At the DFT (r2SCAN) level, Mg2ScO3 [Immm, No. 71] shows an average volume per atom of 10 Å3/atom.

According to DFT (r2SCAN), Pb3HgNb2O9 [Cm, No. 8] has an average volume per atom of 15 Å3/atom.

At the r2SCAN+rVV10 level, LiZn2GaSe4 [I-4, No. 82] shows an average volume per atom of 23 Å3/atom.

At the DFT (r2SCAN) level, Sr4Nb3O10 [I4/mmm, No. 139] shows an average volume per atom of 14 Å3/atom.

According to r2SCAN+rVV10, NaGeSbTe3 [Cm, No. 8] has an average volume per atom of 30 Å3/atom.

According to hybrid DFT (HSE06), Tb(CN2)F [Cmcm, No. 63] has an average volume per atom of 12 Å3/atom.

At the DFT (r2SCAN) level, URuGa [P-62m, No. 189] shows an average volume per atom of 18 Å3/atom.

At the DFT (r2SCAN) level, YSc5N6 [C2/m, No. 12] shows an average volume per atom of 12 Å3/atom.

At the DFT (PBEsol) level, CoGe2 [Cmce, No. 64] shows an average volume per atom of 14 Å3/atom.

At the DFT (r2SCAN) level, La2Zn5Pb [Cmcm, No. 63] shows an average volume per atom of 22 Å3/atom. Measurements on it find a volume of 21.98 Å³/atom (200 K, diffraction).

At the DFT (r2SCAN) level, InV2O6 [C2/m, No. 12] shows an average volume per atom of 11 Å3/atom.

At the r2SCAN+U level, CaV3O6 [P2_1/c, No. 14] shows an average volume per atom of 11 Å3/atom.

At the hybrid DFT (HSE06) level, Sr17MgCu18P18 [P-3m1, No. 164] shows an average volume per atom of 21 Å3/atom.

According to r2SCAN+rVV10, palmierite-type Ba3Nb2O8 [R-3m] has an average volume per atom of 17 Å3/atom. Experiment gives Ba3Nb2O8 (R-3m) a volume of 17.29 Å³/atom (diffraction).

According to DFT (r2SCAN), Dy3Sc2Te7 [C2/m, No. 12] has an average volume per atom of 30 Å3/atom.

At the DFT (r2SCAN) level, SrZnSbF [P4/nmm, No. 129] shows an average volume per atom of 22 Å3/atom.

At the DFT (r2SCAN) level, YNiSi2 [Cmcm, No. 63] shows an average volume per atom of 16 Å3/atom.

According to DFT (r2SCAN), Ag2CdSnTe2Se2 [Fmm2] has an average volume per atom of 31 Å3/atom.

According to BEEF-vdW, CaPd [Pm-3m] has an average volume per atom of 23 Å3/atom.

At the r2SCAN+rVV10 level, Li7NbO6 [R3, No. 146] shows an average volume per atom of 9 Å3/atom.

According to hybrid DFT (HSE06), CsDyBeTe3 [Cmcm] has an average volume per atom of 36 Å3/atom.

At the DFT (r2SCAN) level, Sc2Ni [Fd-3m] shows an average volume per atom of 18 Å3/atom.

According to DFT (r2SCAN), Pr7Nb8VO32 [C2, No. 5] has an average volume per atom of 13 Å3/atom.

According to DFT (r2SCAN), Hf2CSb [P6_3/mmc, No. 194] has an average volume per atom of 17 Å3/atom.